{"compound": "Y2Se2Te", "space_group": "#119", "method": "DFT-PBE", "calculated smallest direct gap [eV]": 0.691}
{"compound": "ZrS (zirconium monosulfide)", "space_group": "#129", "system": "(100) biaxial strain, ε = -1%", "method": "DFT (r2SCAN)", "lattice constant c [Å]": 5.500, "density [g/cm³]": 5.743, "mean distance to the nearest neighbour [Å]": 2.616, "shortest distance from Zr to its first shell of neighbours [Å]": 2.616, "longest distance from Zr to its first shell of neighbours [Å]": 2.836, "strain normal to the (100) plane [%]": 1.009, "measured": "unstrained ZrS (P4/nmm): a = 3.55, c = 6.31 Å (diffraction)"}
{"compound": "Ge2SbAlTe5", "space_group": "P3m1", "system": "at 1.5 GPa", "method": "DFT (LDA)", "calculated band gap [eV]": 0.0}
{"compound": "Ga2PSb", "space_group": "P3m1", "system": "+1% biaxial strain in the (0001) plane", "method": "BLYP", "density of states within about 0.2 eV of the Fermi level [states/eV per atom]": 0.073, "energy relative to the unstrained cell [meV/atom]": 1.885, "mean in-plane stress, positive in tension [GPa]": 1.075}